SrSb2HfO6 [R3] was studied in DFT-PBEsol (remark: without LO-TO splitting), where its highest-frequency Γ mode without LO–TO splitting equals 676 cm^-1.
Within DFT-PBEsol, delta′-Ti<sub>2</sub>N (-2% equibiaxial strain in (100)) (remark: without LO-TO splitting) is found to have a highest-frequency Γ mode without LO–TO splitting of 697 cm^-1.
Within WC, CrO<sub>2</sub> [Fm-3m] (at the lattice parameters of WO<sub>2</sub>) (remark: without LO-TO splitting) is found to have a highest-frequency Γ mode without LO–TO splitting of 487 cm^-1. In experiments on unstrained CrO2 (P42/mnm), the highest zone-centre phonon is 682 cm⁻¹ (polarized Raman spectroscopy).
Within BEEF-vdW, LiSr2AgP2 [P-6m2] (remark: without LO-TO splitting) is found to have a highest-frequency Γ mode without LO–TO splitting of 325 cm^-1.
Within DFT-r2SCAN, PtNi3S6 [R3] (remark: without LO-TO splitting) is found to have a highest-frequency Γ mode without LO–TO splitting of 369 cm^-1.
MgTe [P4<sub>2</sub>/mnm] was studied in DFT-PBEsol (remark: without LO-TO splitting), where its highest-frequency Γ mode without LO–TO splitting equals 274 cm^-1.
ZrCo<sub>3</sub>B [Pm-3m] (at the lattice parameters of ZrRh<sub>3</sub>B) was studied in DFT-r2SCAN (remark: doubtful; without LO-TO splitting), where its highest-frequency Γ mode without LO–TO splitting equals 519 cm^-1.
Within DFT-PBEsol, Zr2MgAl [Pmmm] (remark: without LO-TO splitting) is found to have a highest-frequency Γ mode without LO–TO splitting of 274 cm^-1.
Within PET-OMAD-S (machine-learned potential), CsNbOBrCl3 [P1] (on the lattice of CsVOBrCl3) (remark: without LO-TO splitting) is found to have a highest-frequency Γ mode without LO–TO splitting of 929 cm^-1.
Within rVV10, BaBi<sub>2</sub>Se<sub>4</sub> [R-3m] (remark: without LO-TO splitting) is found to have a highest-frequency Γ mode without LO–TO splitting of 164 cm^-1.
Within DFT-PBEsol, Ti<sub>3</sub>CuZn<sub>2</sub> [P4mm] (remark: without LO-TO splitting) is found to have a highest-frequency Γ mode without LO–TO splitting of 272 cm^-1.
NbVRe2 [Fm-3m] was studied in DFT-PBEsol (remark: without LO-TO splitting), where its highest-frequency Γ mode without LO–TO splitting equals 264 cm^-1.
Within DFT-HSE06, CaIn<sub>2</sub>S<sub>3</sub>O [Cm] (remark: without LO-TO splitting) is found to have a highest-frequency Γ mode without LO–TO splitting of 470 cm^-1.
SrNiZn<sub>2</sub> [R3m] (at the lattice parameters of SrNiCu<sub>2</sub>) was studied in DFT-HSE06 (remark: without LO-TO splitting), where its highest-frequency Γ mode without LO–TO splitting equals 246 cm^-1.
LaRh2Si2C [I4/mmm] (on the lattice of LaRh2Si2N) was studied in DFT-PBEsol (remark: without LO-TO splitting), where its highest-frequency Γ mode without LO–TO splitting equals 1132 cm^-1.
Rb2GaScO4 [P2/m] was studied in DFT-PBEsol (remark: without LO-TO splitting), where its highest-frequency Γ mode without LO–TO splitting equals 540 cm^-1.